* BiSb7Te12 (space group C2/m): HISS HISS-predicted energy gap 0.60 eV
* GaCuTeSe (space group I2_12_12_1): HISS HISS-predicted energy gap 1.61 eV, calculated HISS minimum direct gap minus fundamental gap 0.00 eV; vs experiment: GaCuTeSe (I-42d): band gap 1.5 eV (film, optical transmittance and reflectance)
* Ag3AsO4 (space group P-43n): HISS HISS-predicted energy gap 2.10 eV, calculated HISS minimum direct gap minus fundamental gap 0.14 eV; vs experiment: band gap 1.6 eV (powder)
* stannite ZnCu2GeS4: HISS HISS-predicted energy gap 2.16 eV, calculated HISS minimum direct gap minus fundamental gap 0.00 eV; vs experiment: band gap 2.25 eV (stannite, 300 K, direct)
* Ga4SiS4 (space group Pa-3): HISS HISS-predicted energy gap 3.47 eV, calculated HISS minimum direct gap minus fundamental gap 0.05 eV
* NaAlTe2 (space group I-42d): HISS HISS-predicted energy gap 3.46 eV, calculated HISS minimum direct gap minus fundamental gap 0.00 eV
* ordered AgGa0.5Al0.5O2 (space group P-3m1): HISS HISS-predicted energy gap 3.21 eV, calculated HISS minimum direct gap minus fundamental gap 1.46 eV
* HgAg2SiSeS3 (space group Cm): HISS HISS-predicted energy gap 1.79 eV, calculated HISS minimum direct gap minus fundamental gap 0.17 eV
* Cu2GaAlSe2S2 (space group C2): HISS HISS-predicted energy gap 2.72 eV, calculated HISS minimum direct gap minus fundamental gap 0.00 eV
* CuSCN (space group P6_3mc): HISS HISS-predicted energy gap 3.66 eV, calculated HISS minimum direct gap minus fundamental gap 0.46 eV; vs experiment: band gap 3.6 eV
* alpha-As2Se3: HISS HISS-predicted energy gap 2.30 eV, calculated HISS minimum direct gap minus fundamental gap 0.24 eV; vs experiment: band gap 2.1 eV (crystalline)
* PdK2Se2 (space group Immm): HISS HISS-predicted energy gap 1.95 eV, calculated HISS minimum direct gap minus fundamental gap 0.86 eV
* CaLi2SiO4 (space group I-42m): HISS HISS-predicted energy gap 8.29 eV, calculated HISS minimum direct gap minus fundamental gap 0.50 eV
* GaMg2CuS4 (space group I-42m): HISS HISS-predicted energy gap 3.54 eV, calculated HISS minimum direct gap minus fundamental gap 0.00 eV
* stannite Cu2ZnSiS4 (space group I-42m): HISS HISS-predicted energy gap 3.18 eV, calculated HISS minimum direct gap minus fundamental gap 0.00 eV; vs experiment: Cu2ZnSiS4 (wurtz-stannite, Pmn21): band gap 2.99 eV (indirect, E perpendicular to c, extrapolated to 0 K)
* CsPrS2 (space group R-3m): HISS (remark: 4f levels left out) HISS-predicted energy gap 3.44 eV, calculated HISS minimum direct gap minus fundamental gap 0.39 eV
* K2NiF4-type SnBa2O4: HISS HISS-predicted energy gap 5.30 eV, calculated HISS minimum direct gap minus fundamental gap 0.36 eV
* In8(AsBrF5)(AsF6)7 (space group P1): HISS HISS-predicted energy gap 4.23 eV
* PtSi64 (space group R-3m): HISS HISS-predicted energy gap 1.05 eV
* Al4SiC4 (space group Pnma): HISS HISS-predicted energy gap 2.48 eV, calculated HISS minimum direct gap minus fundamental gap 0.03 eV; vs experiment: Al4SiC4 (hexagonal wurtzite-type Al4SiC4, P63mc): band gap 2.5 eV (phase modulated spectroscopic ellipsometry)
* InAsF6 (space group R-3): HISS HISS-predicted energy gap 5.13 eV, calculated HISS minimum direct gap minus fundamental gap 0.17 eV
* stannite-type GaZn2CuSe4: HISS HISS-predicted energy gap 2.32 eV, calculated HISS minimum direct gap minus fundamental gap 0.00 eV
* BeCa3ON2 (space group P4/mmm): HISS HISS-predicted energy gap 2.90 eV, calculated HISS minimum direct gap minus fundamental gap 0.07 eV
* TaBe8Cd31Te40 (space group P1): HISS HISS-predicted energy gap 0.82 eV